1. 1T-HfSe2 in P-3m1, +1.6% uniaxial strain along [1-100]: HSE06+D3 (remark: without LO-TO splitting) highest phonon wavenumber at q = 0 (without LO–TO splitting) 225 cm-1
2. Cs5K3S2Se2 in Cm, uniaxial strain ε = -2.4% along [100]: GGA-PBEsol (remark: without LO-TO splitting) highest phonon wavenumber at q = 0 (without LO–TO splitting) 173 cm-1
3. silicon dioxide in P1: GGA-PBEsol (remark: without LO-TO splitting) highest phonon wavenumber at q = 0 (without LO–TO splitting) 1181 cm-1; vs lab value: SiO2 (rutile (stishovite), P42/mnm): highest zone-centre phonon 967 cm⁻¹ (Raman scattering)
4. LaPdNi4 in Cmmm: HSE (remark: doubtful; without LO-TO splitting) highest phonon wavenumber at q = 0 (without LO–TO splitting) 297 cm-1
5. Au3Cu in Pm-3m, -1% biaxial strain in the (110) plane: PET-MAD-S 1.6 (machine-learned potential) (remark: without LO-TO splitting) highest phonon wavenumber at q = 0 (without LO–TO splitting) 158 cm-1
6. CuCdAlS3 in Cm, +2% biaxial strain in the (001) plane: HSE (remark: without LO-TO splitting) highest phonon wavenumber at q = 0 (without LO–TO splitting) 469 cm-1
7. YRu in P63/mmc: GGA-PBEsol (remark: without LO-TO splitting) highest phonon wavenumber at q = 0 (without LO–TO splitting) 318 cm-1
8. MgHg2ZnTe4 in P3m1, +3.38% shear strain between [11-20] and [0001]: r²SCAN (remark: without LO-TO splitting) highest phonon wavenumber at q = 0 (without LO–TO splitting) 262 cm-1